{"compound": "MgCd4S2Te3", "space_group": "R3m, no. 160", "method": "PET-OMAD-S+D3(BJ) (machine-learned potential)", "modulus of rigidity (Hill average) [GPa]": 13.04, "VRH-averaged elastic modulus E [GPa]": 35.95, "C11 [GPa]": 70.46, "C12 [GPa]": 39.14, "C13 [GPa]": 36.12, "C33 [GPa]": 80.20}
{"compound": "LaRh3B2", "space_group": "P6/mmm, no. 191", "method": "BEEF-vdW", "calculated band gap [eV]": 0.00, "observed": "band gap 0 eV (a metal, no gap)"}